Simulation summary

In the lab, InAs (F-43m) shows a volume of 27.79 Å³/atom (diffraction). Calculations on zinc-blende InAs [F-43m] with GFN1-xTB (tight binding) yield a volume of 28.2 Å³ per atom.

Calculations on trigonal AuCuInBi [P3m1] with GGA-PBEsol yield a volume of 21.4 Å³ per atom.